Simulation summary

r2SCAN run on scheelite-type HfSiO4 (I41/a), -1.2% biaxial strain in the (110) plane finished: V/N = 9.6 A^3/atom; vs lab value: unstrained HfSiO4 (I41/amd): volume = 10.73 Å³/atom (diffraction)
PET-OMat-S (machine-learned potential) run on cubic MgHfPtZn (F4̄3m, No. 216) finished: V/N = 17.2 A^3/atom
LAK run on tetragonal SrAl₃Si (I4mm, No. 107) finished: V/N = 21.1 A^3/atom
r²SCAN+D4 run on trigonal BaLuO₆Cl (P312, No. 149) finished: V/N = 14.6 A^3/atom
GAM run on tetragonal RuGe₂ (I4/mcm, No. 140) finished: V/N = 15.5 A^3/atom
rVV10 run on La5YCl6 (Cm) finished: V/N = 31.7 A^3/atom
AM05 run on rhombohedral NaLi₂BiBr₆ (R3, No. 146) finished: V/N = 28.5 A^3/atom
PET-OMat-S (machine-learned potential) run on orthorhombic InAl₂N₃ (Imm2, No. 44) finished: V/N = 12.2 A^3/atom
PET-OMAD-S (machine-learned potential) run on BeZn3Te4 (P-4m2) finished: V/N = 26.5 A^3/atom
MACE-MPA-0 (machine-learned potential) run on BaLaAuTe3 (Cmcm) finished: V/N = 34.6 A^3/atom
r²SCAN+D3(BJ) run on NaBaAgSnS4 (I-4), at 3 GPa finished: V/N = 23.8 A^3/atom
MACE-MPA-0 (machine-learned potential) run on zinc-blende BeS, 3 GPa finished: V/N = 14.0 A^3/atom
OFR2 run on NbZrCN (R3m) finished: V/N = 11.6 A^3/atom
PBEsol run on hexagonal Ni₃InSn₂ (P6/mmm, No. 191) finished: V/N = 16.8 A^3/atom
HSE06 run on tetragonal K₂Te (P4/nmm, No. 129) finished: V/N = 42.3 A^3/atom; vs lab value: K2Te (Fm-3m): volume = 45.15 Å³/atom (diffraction)
LDA run on trigonal GeSiC (P3m1, No. 156), 9 GPa finished: V/N = 12.6 A^3/atom
r²SCAN+SOC run on NiAs-type BaO (P6₃/mmc, No. 194) finished: V/N = 20.5 A^3/atom
r2SCAN run on In4NAs3 (Amm2) finished: V/N = 24.8 A^3/atom
r²SCAN+rVV10 run on tetragonal CoNi₂Ga₃ (P4/mmm, No. 123), 2 GPa finished: V/N = 11.6 A^3/atom
PBEsol run on AlB2PAs2 (Imm2), +1.2% uniaxial strain along [010] finished: V/N = 15.8 A^3/atom
PET-OMat-S (machine-learned potential) run on tetragonal NiSn₂ (I4/mcm, No. 140) finished: V/N = 19.4 A^3/atom
r2SCAN run on monoclinic In₃GaP₂Sb₂ (C2, No. 5) finished: V/N = 28.5 A^3/atom
PET-OMat-S (machine-learned potential) run on In3GaAs3Sb (Pm), -0.75% uniaxial strain along [001] finished: V/N = 29.7 A^3/atom
r2SCAN run on SrScAgTe3 (Cmcm) finished: V/N = 29.4 A^3/atom
SevenNet-l3i5 (machine-learned potential) run on trigonal Rh₃Ag₂Sb (P3̄m1, No. 164) finished: V/N = 16.5 A^3/atom
r²SCAN+SOC run on Cr3Si-type Mo₃Al finished: V/N = 15.1 A^3/atom
vdW-DF2 run on monoclinic Li₄Zn₄AsP₃ (Cm, No. 8) finished: V/N = 17.5 A^3/atom
AM05 run on trigonal HfW₂C₃ (P3̄m1, No. 164) finished: V/N = 10.7 A^3/atom
rev-vdW-DF2 run on YNbGe (P4/nmm) finished: V/N = 21.0 A^3/atom
HSE06 run on cubic CuNbF₆ (Fm3̄m, No. 225) finished: V/N = 17.7 A^3/atom
r²SCAN-L run on tetragonal MgV₂Ga₄ (I4/mmm, No. 139) finished: V/N = 15.5 A^3/atom
LDA run on monoclinic In₂Ga₂AsP₃ (C2, No. 5) finished: V/N = 22.8 A^3/atom